Computed values

According to PET-OMat-S (machine-learned potential), TaTiSi$_4$ [F222] has a heat of formation of -0.52 eV/atom.
According to PET-OMat-S+D3(BJ) (machine-learned potential), Mg$_2$ZnO$_3$ [P$\bar{3}$m1] (under uniaxial strain of -1.6% in the [0001] direction) has a ΔE vs. the undeformed cell of 2.211 meV/atom and a uniaxial stress (+ tensile, − compressive) of -4.586 GPa.
At the PBE level, SiGe [Ama2] (+3% shear strain between [001] and [010]) shows a ΔE vs. the undeformed cell of 4.083 meV/atom and a shear stress component of 1.963 GPa.
According to PBE, WAs [I4$_1$md] (at the lattice parameters of TaAs) has an electronic DOS in a window of about ±0.2 eV centered on the Fermi energy of 0.667 states/eV per atom and an average Fermi velocity of 3.952 10⁵ m/s.
According to PBE+D2, Sb$_2$Se$_2$Te [R$\bar{3}$m] (remark: doubtful: the gap is so narrow that the bands may be crossed or inverted) has a theoretical VBM–CBM gap of 0.13 eV.
According to optB88-vdW, PtCd2Zn [P4/mmm] has an average volume per atom of 18.7 Å^3/atom.
According to PBE, Sr3Ti2SnO9 [P4/mmm] has an average electron effective mass of 0.64 m₀.
At the PET-MAD-S 1.6 (machine-learned potential) level, barium iodide (BaI$_2$) [Fm$\bar{3}$m] shows an average volume per atom of 47.6 Å^3/atom. Experiment gives BaI2 (Pnma) a volume of 42.18 Å³/atom (diffraction).
According to PBE, monoclinic lithium metatitanate ((100)-plane biaxial strain: +2%) has a unit-cell parameter a of 5.047 Å, a cell length b of 9.012 Å, a c of 9.994 Å, a volumetric mass density of 3.276 g/cm3, a mean nearest-neighbor separation of 2.005 Å and a shortest O nearest-neighbour distance of 1.958 Å. Experiment gives Li2TiO3 (C2/c) a = 5.049, b = 8.807, c = 9.715 Å (powder X-ray diffraction, on the paper's own axes). Experiment gives unstrained Li2TiO3 (C2/c) a density of 3.42 g/cm³.
At the PBE+U level, EuCu$_9$Si$_4$ [I4/mcm] shows a theoretical E$_{CBM}$ − E$_{VBM}$ over the mesh k-points only (may exceed the true E$_g$, taken as 0 if below 0.1 eV) of 0.00 eV.
At the PBEsol level, MgY [P-6m2] shows an electronic DOS in a window of about ±0.4 eV centered on the Fermi energy of 1.061 states/eV per atom, a shear modulus (VRH average) of 15.27 GPa, a Hill-averaged Young's modulus of 40.22 GPa, an energy per atom referenced to the CsCl-type structure of 135.5 meV/atom, a Hill-averaged Poisson ratio of 0.317 and an aggregate compressional wave velocity V$_P$ of 4.068 km s⁻¹. In experiments on MgY (Pm-3m), the shear modulus is 26.8 GPa (Voigt average from measured stiffnesses).
According to PBE, CoSe [Cmcm] (+1% biaxial strain in the (001) plane) has an electronic DOS in a window of about ±0.4 eV centered on the Fermi energy of 0.932 states/eV per atom, a maximum atom-resolved spin moment of 0.889 μB, a ΔE vs. the undeformed cell of 1.240 meV/atom and an avg. in-plane stress (+ = tension) of 1.609 GPa.
At the revTPSS level, FeCo$_3$ [Cmmm] ((001)-plane biaxial strain: -2.4%) shows a theoretical VBM–CBM gap of 0.00 eV.
According to PBEsol, barium nickel fluoride (BaNiF$_4$) [Cmc2$_1$] (under uniaxial strain of -1.5% in the [100] direction) has a maximum first-shell Ba–neighbour separation r$_{max}$ of 2.776 Å and a mean lateral strain ε$_{lat}$ of 0.679 %.
According to AM05, CuAu-ordered GaP$_{0.5}$As$_{0.5}$ [P$\bar{4}$m2] (at the lattice parameters of Al$_2$PAs) has a theoretical lowest direct band-gap energy E$_{dir}$ of 0.984 eV. When GaP0.5As0.5 (alloy, F-43m) is measured, the smallest direct gap is 2.04 eV (polycrystal, 1e+17 carriers per cm³, 300 K, electroreflectance).
According to rev-vdW-DF2, h-BN [P63/mmc] (+0.8% uniaxial strain along [11-20]) has a ΔE vs. the undeformed cell of 1.427 meV/atom and a uniaxial stress (+ tensile, − compressive) of 6.590 GPa.